Q: What does DFT-LDA give for orthorhombic NiAg2 in No. 71 (using the NiCu2 cell parameters)?
A: The density of states within about 0.2 eV of the Fermi level is 0.344 states/eV per atom and the mean Fermi velocity is 7.725 10⁵ m/s.

Task: estimate the PBE+D3(BJ) result for monoclinic ordered Sn0.5Ge0.5Se2 in No. 10 (remark: doubtful).
Answer: density of states within about 0.2 eV of the Fermi level 0.134 states/eV per atom

Task: estimate the PET-MAD-S 1.6+D3(BJ) (machine-learned potential) result for trigonal Ga4Te2SeS in No. 156 (P3m1 ordering, 25% unlike pairs).
Answer: volume 26 Å³/atom

Q: What does r2SCAN meta-GGA give for RbMnSb in P4/nmm (on the lattice of CsMnSb)?
A: The magnetic moment is 0.0 μB/atom.

Q: What does GFN1-xTB (tight binding) give for orthorhombic In3P2As in No. 44 (uniaxial strain ε = +3% along [100])?
A: The volume is 27 Å³/atom.

Task: estimate the r2SCAN+rVV10 result for B11 ZrAg in P4/nmm (-1.5% biaxial strain in the (100) plane, other dimensions held).
Answer: computed band gap 0.0 eV

Q: What does MACE-MPA-0 (machine-learned potential) give for tetragonal LaAuAl3 in No. 107 (1.5 GPa)?
A: The lowest optical phonon at the zone centre (negative if imaginary) is 72.00 cm⁻¹.

Q: What does MACE-MPA-0 (machine-learned potential) give for tetragonal YTi2TaO8 in No. 119?
A: The lowest optical phonon at the zone centre (negative if imaginary) is 108.8 cm⁻¹.

As measured, Sn (diamond cubic (alpha-Sn), Fd-3m) has a highest zone-centre phonon of 198 cm⁻¹ (film, 300 K, Raman spectroscopy).
Task: estimate the SCAN result for alpha-Sn in No. 227 (remark: without LO-TO splitting).
Answer: highest zone-center phonon 182 cm-1

Task: estimate the MACE-MPA-0 (machine-learned potential) result for tetragonal TiFe2Co2Ni7 in No. 115.
Answer: shear modulus (Hill average) 101.0 GPa, Young's modulus (Hill average) 259.4 GPa, elastic constant C11 289.4 GPa, elastic constant C12 145.2 GPa, elastic constant C13 161.9 GPa and elastic constant C33 294.0 GPa

Task: estimate the GGA-PBE result for tetragonal SrAl2TiO6 in No. 123.
Answer: hole mass (harmonic mean over directions) 0.637 m_e

Q: What does PW91 give for Hf3VAlSi3 in Pm (remark: doubtful: it includes the strain energy of another functional's geometry)?
A: The formation energy is -0.6 eV/atom.

Task: estimate the GGA-PBE result for rhombohedral InGa2AlO6 in No. 146 (R3 ordering, 23% unlike pairs).
Answer: density 5.968 g/cm³, mean distance to the nearest neighbour 1.953 Å, lattice constant a 5.119 Å and lattice constant c 27.75 Å

Task: estimate the PET-OMat-S (machine-learned potential) result for a sheet of WMoS4 (+1.5% biaxial strain in its plane) (remark: without LO-TO splitting).
Answer: highest zone-center phonon 440 cm-1

Q: What does GGA-PBEsol give for monoclinic Sr2HfSnO6 in No. 12 (8 GPa) (remark: without LO-TO splitting)?
A: The highest zone-center phonon is 834 cm-1.

Q: What does GGA-PBEsol give for cubic BaCoWSnO6 in No. 216?
A: The volume is 13 Å³/atom.